First-principles data

Lu3PBi2 (P-3m1) was studied in PET-OMat-S (machine-learned potential), where its cell volume per atom equals 26.8 A^3/atom.
Within r2SCAN meta-GGA, rutile RuO2 (+6.75% shear deformation between [100] and [001]) is found to have an index of refraction n for 589 nm light of 0.546 and an index of refraction n for 193 nm light of 2.004.
In4B2P5Sb (P3m1, #156) was studied in PET-OMat-S (machine-learned potential), where its cell volume per atom equals 22.2 A^3/atom.
CoRuCuAl2 (P4mm, #99) was studied in HSE03, where its theoretical energy gap equals 0.00 eV.
BaSrCrSnO6 (F-43m, #216) was studied in r2SCAN meta-GGA, where its magnetic moment per atom equals 0.20 μB/atom.
NaCl-type YTe was studied in GGA-PBEsol, where its cell volume per atom equals 28.1 A^3/atom. When it is measured, the volume is 28.57 Å³/atom (diffraction).
cubic Hf3N4 (+1.5% isotropic strain within the (110) plane) was studied in DD-r²SCANH+SOC, where its theoretical minimum direct energy gap equals 1.828 eV. Measurements on unstrained Hf3N4 (I-43d) find a band gap of 1.8 eV (at an unstated temperature, by x-ray absorption and emission).
Within GGA-PBEsol, PtPdZnGa (P4mm, #99) (remark: without LO-TO splitting) is found to have a highest phonon wavenumber at q = 0 (without LO–TO splitting) of 215 cm⁻¹.
Within optB86b-vdW, RuAl2 (Fddd) (+1% biaxial strain in the (001) plane) is found to have a strain energy of 2.883 meV/atom and a direction-averaged in-plane stress σ_ip (positive for tension) of 3.325 GPa.
Fe2Ni9Ge (P4/mmm, #123) was studied in GGA-PBEsol, where its magnetic moment per atom equals 0.84 μB/atom.
NbF4 (I4/mmm, #139) (+2% isotropic strain within the (001) plane) was studied in HISS, where its theoretical energy gap equals 0.00 eV.
Within GGA-PBEsol, FeRh6Pd (Pmm2, #25) (remark: not the ground state) is found to have a cell volume per atom of 13.5 A^3/atom.